Simulation summary

compound, space group, theory, volume [Å³/atom], measured
LiTlSn2Br6, R3, r2SCAN+rVV10, 32.7, -
K2Tb2ZrSe6, C2/m, r2SCAN+rVV10, 29.8, -
C10H8ClN3O2, P-1, r2SCAN+rVV10, 10.6, "volume = 11.29 Å³/atom (294 K, diffraction)"
Tm3Cu4Ge4, Immm, r2SCAN, 16.9, volume = 17.05 Å³/atom (diffraction)